{"compound": "O9 Pb2 Sn1 Ti3", "space_group": "P4/mmm", "method": "DFT (PBE)", "ΔHf [eV/atom]": -2.3}
{"compound": "Co2 Ir1 Ta1", "space_group": "P4/mmm", "method": "DFT (PBEsol)", "ΔHf [eV/atom]": -0.4}
{"compound": "Co1 Cu1 N4 Sr4", "space_group": "C2/m", "system": "under biaxial strain of +0.5% in the (001) plane", "method": "RPBE", "strain-induced change in total energy [meV per atom]": 0.378, "average in-plane stress (σxx + σyy)/2 (tensile > 0) [GPa]": 0.622}
{"compound": "Ag1 Au1 Li2 O4 Pd2", "space_group": "Pmm2", "method": "PW91", "remark": "doubtful", "electron effective mass m* [m_e]": 0.85}
{"compound": "3C-SiC", "system": "under biaxial strain of +0.5% in the (001) plane", "method": "DFT (PBE)", "ρ_calc [g/cm^3]": 3.150, "nearest-neighbor distance averaged over all atoms [Å]": 1.901, "min. C–1NN distance [Å]": 1.901, "longest C bond length in the first coordination shell [Å]": 1.901, "strain component in the direction normal to (001) [%]": -0.333, "measured": "unstrained SiC (3C, F-43m): density 3.2 g/cm³ (300 K)"}
{"compound": "CdI2-type PtSe2", "method": "PBE+D3(BJ)", "density of states within about 0.2 eV of the Fermi energy [states/eV per atom]": 0.246, "G_Hill [GPa]": 44.39, "Hill-averaged Young's modulus [GPa]": 110.5, "C11 [GPa]": 192.5, "C12 [GPa]": 62.18, "C13 [GPa]": 44.26}
{"compound": "Ta3NbS4Se4", "space_group": "P3m1", "method": "DFT (r2SCAN)", "remark": "doubtful: it includes the strain energy of another functional's geometry", "ΔHf [eV/atom]": -1.0}
{"compound": "Au1 O2 V1", "space_group": "R-3m", "system": "without spin polarization", "method": "DFT (r2SCAN)", "density of states within about 0.4 eV of the Fermi energy [states/eV per atom]": 0.678}
{"compound": "Hg1 Pb1 Se2", "space_group": "P4/mmm", "system": "using the HgPbS2 cell parameters", "method": "vdW-DF2", "theoretical band-gap energy [eV]": 0.0}
{"compound": "rock-salt GeS", "space_group": "Fm-3m", "method": "hybrid DFT (HSE06)", "remark": "doubtful: the gap is so narrow that the bands may be crossed or inverted", "theoretical band-gap energy [eV]": 0.1, "measured": "GeS (phase not stated): band gap 1.65 eV (indirect, bulk)"}
{"compound": "Fe4Co3Pd", "space_group": "Cmmm", "method": "PET-OMat-S (machine-learned potential)", "V/N [A^3/atom]": 12}
{"compound": "Hf4S7Se", "space_group": "R3m", "method": "AM05", "theoretical band-gap energy [eV]": 0.5}
{"compound": "SnGeSi8C10", "space_group": "R3m", "method": "GFN1-xTB (tight binding)", "reciprocal of the direction-averaged inverse hole effective mass [m_e]": 1.283}
{"compound": "alpha-ZrSi", "system": "under biaxial strain of +0.75% in the (010) plane", "method": "DFT (PBE)", "longest Si bond length in the first coordination shell [Å]": 2.955, "strain component in the direction normal to (010) [%]": -0.576}
{"compound": "Hg2 Te3 Zn1", "space_group": "Imm2", "system": "under biaxial strain of +1.5% in the (010) plane", "method": "DFT-LDA", "remark": "without LO-TO splitting", "highest-frequency Γ mode without LO–TO splitting [cm^-1]": 178}
{"compound": "LiYS2", "space_group": "R-3m", "method": "PET-OMat-S (machine-learned potential)", "ΔHf [eV/atom]": -1.9}
{"compound": "Ag1 In2 Li1 Pt4", "space_group": "P4/mmm", "method": "DFT (PBE)", "density of states within about 0.2 eV of the Fermi energy [states/eV per atom]": 0.298}
{"compound": "As2 B3 P1", "space_group": "Imm2", "system": "+2.4% biaxial (100) strain at constant perpendicular cell length", "method": "mBJ", "theoretical direct gap Eg,dir [eV]": 2.293}
{"compound": "La8 Mn1 Ni3 O17", "space_group": "C2", "method": "PBE+U", "V/N [A^3/atom]": 14}
{"compound": "S3 Se4 Te1 Zr4", "space_group": "Cm", "method": "DFT-LDA", "density of states within about 0.4 eV of the Fermi energy [states/eV per atom]": 0.410}
{"compound": "Pb4 S1 Se1 Te2", "space_group": "P4/mmm", "method": "PET-OMAD-S (machine-learned potential)", "remark": "without LO-TO splitting", "highest-frequency Γ mode without LO–TO splitting [cm^-1]": 100}
{"compound": "CuPt-ordered Ga2PAs", "space_group": "R3m", "method": "DFT (PBEsol)", "V/N [A^3/atom]": 22}
{"compound": "Pd2 Si1", "space_group": "P63/mmc", "method": "DFT (r2SCAN)", "a-axis lattice constant [Å]": 4.163, "lattice parameter c [Å]": 5.659, "ρ_calc [g/cm^3]": 9.423, "nearest-neighbor distance averaged over all atoms [Å]": 2.532, "measured": "Pd2 Si1 (hexagonal, large cell, P-62m): density 9.46 g/cm³"}
{"compound": "cubic BaSnO3", "space_group": "Pm-3m", "system": "initial space group: Pm-3m", "method": "TASK", "theoretical direct gap Eg,dir [eV]": 2.843, "measured": "smallest direct gap 3.57 eV (cubic perovskite, single crystal, 300 K, STEM-EELS)"}
{"compound": "TaNbC2", "space_group": "Cm", "system": "-4.5% uniaxial strain along [100]", "method": "PET-MAD-S 1.6 (machine-learned potential)", "strain-induced change in total energy [meV per atom]": 18.45, "uniaxial stress (tension positive) [GPa]": -12.54}
{"compound": "Al2 Ga1 In3 N6", "space_group": "Cm", "system": "+2.4% biaxial (001) strain at constant perpendicular cell length", "method": "DFT (r2SCAN)", "electron effective mass m* [m_e]": 0.14}
{"compound": "Fe2 Ta1", "space_group": "Fd-3m", "method": "DFT (PBE)", "density of states within about 0.2 eV of the Fermi energy [states/eV per atom]": 1.298, "near-EF spin polarization [%]": -16.58, "highest spin magnetic moment among all atomic sites [Bohr magnetons]": 1.315}
{"compound": "Cl4 Zr1", "space_group": "P2/c", "system": "at p = 6 GPa", "method": "PBE+D3(BJ)", "electron effective mass m* [m_e]": 1.21}
{"compound": "Bi1 Cd1 Ge1 N1", "space_group": "P3m1", "method": "DFT (PBEsol)", "ΔHf [eV/atom]": 0.4}
{"compound": "O2 Pb1 S1 Ti1", "space_group": "P4/mmm", "system": "using the PbHfO2S cell parameters", "method": "LAK", "theoretical band-gap energy [eV]": 0.9}
{"compound": "Cu3HgC", "space_group": "Pm-3m", "method": "DFT (PBE)", "ρ_calc [g/cm^3]": 10.39, "nearest-neighbor distance averaged over all atoms [Å]": 2.170, "a-axis lattice constant [Å]": 4.009, "average distance from the Cu site to its 2 nearest neighbors [Å]": 2.004}
{"compound": "Li2 Nb1 O6 Ta1", "space_group": "R3", "system": "under biaxial strain of +1.5% in the (11-20) plane", "method": "DFT (PBEsol)", "theoretical band-gap energy [eV]": 3.4}